In experiments on Mn3NiN (Pm-3m), the volume is 11.74 Å³/atom (diffraction). With MACE-MPA-0 (machine-learned potential), we obtain for Mn3NiN (space group P-4m2) (remark: doubtful) a mean atomic volume of 10.6 Å³ per atom. Calculations on RuWSi (space group F-43m) with MACE-MPA-0 (machine-learned potential) yield a mean atomic volume of 16.7 Å³ per atom.